First-principles data

- SnMn5O8 (C2): r2SCAN+U maximum spin moment within an atomic sphere 4.13 μB
- GaInSc2 (P4/mmm): DFT-r2SCAN maximum spin moment within an atomic sphere 0.29 μB
- NiCrO4·H2O (C2/c): r2SCAN+U maximum spin moment within an atomic sphere 1.67 μB, mean spin-splitting energy over the uppermost 1 eV of the occupied bands 0.050 eV, splitting between spin-up and spin-down bands averaged over the bottom 1 eV of empty states 0.052 eV, energy difference E_non-AM − E_AM between the most stable non-altermagnetic and altermagnetic orders 1.7 meV per magnetic atom
- Pt9Pd2Co (P4/mmm): DFT-r2SCAN maximum spin moment within an atomic sphere 2.34 μB
- NpOBr (R-3m): r2SCAN+rVV10 maximum spin moment within an atomic sphere 3.30 μB
- SnGaNi6 (P4/mmm): DFT-r2SCAN maximum spin moment within an atomic sphere 0.52 μB
- bismuth ruthenate pyrochlore: DFT-r2SCAN maximum spin moment within an atomic sphere 0.97 μB, mean spin-splitting energy over the uppermost 1 eV of the occupied bands 0.148 eV, splitting between spin-up and spin-down bands averaged over the bottom 1 eV of empty states 0.18 eV, maximum spin polarisation of the current 32 %, energy difference E_non-AM − E_AM between the most stable non-altermagnetic and altermagnetic orders 8.7 meV per magnetic atom
- FeHf4N2 (Cmcm): DFT-r2SCAN maximum spin moment within an atomic sphere 1.31 μB
- BaCu4TiO(PO4)4 (P4/nmm): r2SCAN+U maximum spin moment within an atomic sphere 0.73 μB, energy difference E_non-AM − E_AM between the most stable non-altermagnetic and altermagnetic orders -1.3 meV per magnetic atom [experimental value: BaCu4TiO(PO4)4 (P4212): ordered moment = 0.8 μB (for Cu, on each Cu site, at 1.5 K, by neutron diffraction, on a powder)]
- TiVS2 (Pmma): DFT-r2SCAN maximum spin moment within an atomic sphere 2.18 μB, mean spin-splitting energy over the uppermost 1 eV of the occupied bands 0.063 eV, splitting between spin-up and spin-down bands averaged over the bottom 1 eV of empty states 0.079 eV, energy difference E_non-AM − E_AM between the most stable non-altermagnetic and altermagnetic orders 13 meV per magnetic atom
- TiAl2Br8 (Pnnm): r2SCAN+U+rVV10 maximum spin moment within an atomic sphere 1.63 μB, energy difference E_non-AM − E_AM between the most stable non-altermagnetic and altermagnetic orders -1.6 meV per magnetic atom
- Pu2Ag2O7 (C2/m): r2SCAN+U maximum spin moment within an atomic sphere 2.53 μB, energy difference E_non-AM − E_AM between the most stable non-altermagnetic and altermagnetic orders -7.6 meV per magnetic atom